Calculated properties

| Crystal | Symmetry | System | experimental value | Method | Result |
|---|---|---|---|---|---|
| SiBi4Te7 | P-3m1 | +1.5% biaxial strain in the (0001) plane | - | r²SCAN+rVV10 | V/N 33.7 Å^3/atom |
| ScGe3O6H3 | R3m | - | - | vdW-DF-cx | calculated lowest direct band-gap energy E_dir 2.277 eV |
| orthorhombic silver metasilicate | #19 | -0.8% uniaxial strain along [010] | - | hybrid DFT (HSE06) | calculated lowest direct band-gap energy E_dir 2.011 eV |
| BaLa2FeS5 | I4/mcm | no spin | - | revM06 | calculated lowest direct band-gap energy E_dir 3.179 eV |
| HfFeSi | P4/nmm | - | - | hybrid DFT (HSE06) | B0 158 GPa |
| monoclinic InNbS3 | #11 | - | - | r²SCAN+rVV10 | D(E) averaged from about 0.2 eV below to about 0.2 eV above EF 0.201 states/eV per atom |
| triclinic C4H4GaI3N2 | #2 | -1.2% biaxial strain in the (010) plane | unstrained C4H4GaI3N2 (P-1): volume 19.56 Å³/atom (123 K, diffraction) | r²SCAN+D4 | V/N 19.3 Å^3/atom |
| orthorhombic MnBSbO | #26 | - | - | DFT-PBEsol | volumetric mass density 5.373 g cm⁻³; mean distance to the closest neighbouring atom 1.914 Å; a-axis lattice constant 3.204 Å; b 8.944 Å; lattice parameter c 4.390 Å; average Sb-site bond length (5 nearest neighbors) 2.559 Å |